ZrTeS4 (P2/m), sheet, 1 layer; r²SCAN+D3(BJ); electron affinity (EA) 4.7 eV
(100) Rb2N3I surface (P4/mbm, #127), 15.5 Å film; PET-OMAD-S (machine-learned potential); surface energy 0.2 J/m^2
MgCd2HgTe4 (Pm, #6), Ag_Mg, 1 in 4; PET-OMat-S (machine-learned potential); substitution energy 1.7 eV
(11-20) IrCo3Ni surface (R3m, #160), 6.4 Å film; BEEF-vdW; net magnetization 1.2 μB/atom
Hf5Fe4Pd (P4/mmm, #123); PET-OMat-S (machine-learned potential); formation energy from the elements -0.4 eV per atom
α-nickel(II) molybdate (C2/m, #12); LDA+U+SOC; largest atomic spin magnetic moment 1.751 Bohr magnetons; largest single-atom μ_orb (magnitude) 0.263 Bohr magnetons; vs observed: ordered moment = 1.45 μB (for Ni, 1.5 K, neutron powder diffraction)
Rb3TaS2Se2 (Fmm2, #42); PBEsol; average electron effective mass 1.03 m_0
MnCo3Ni3 (P6_3/m, #176); PBEsol; density of states within about 0.4 eV of the Fermi energy 1.267 states/eV per atom; spin polarization near EF 2.06 %; largest atomic spin magnetic moment 2.657 Bohr magnetons
Ag17Cu3 (P1, #1), Cd_Ag (site 13 of 17), 1 in 34; r²SCAN+rVV10; substitution energy -0.2 eV
(100) BaAg2SiS2Te2 surface (C2, #5), 10.7 Å film; PBEsol; electron affinity (EA) 3.8 eV
La5NS4 (I4/mmm), (110) surface, 8.6 Å film; r2SCAN; surface energy 0.5 J/m^2
cubic titanium trialuminide; rVV10; density of states within about 0.4 eV of the Fermi energy 0.554 states/eV per atom
SnGeSeTe (R3m), neutral Te-on-Se antisite, 28-atom cell, from the pure elements; PBEsol; E_form 0.4 eV
CaPdCuGa (R3m, #160); HISS; density of states within about 0.4 eV of the Fermi energy 0.357 states/eV per atom
Ga4N2PAs (Pmm2, #25); r²SCAN+D4+SOC; theoretical occupied-unoccupied gap 0.000 eV
(001) K2MgH4 surface (I4/mmm, #139), 13.4 Å film; PBEsol; valence band maximum below the vacuum level 3.6 eV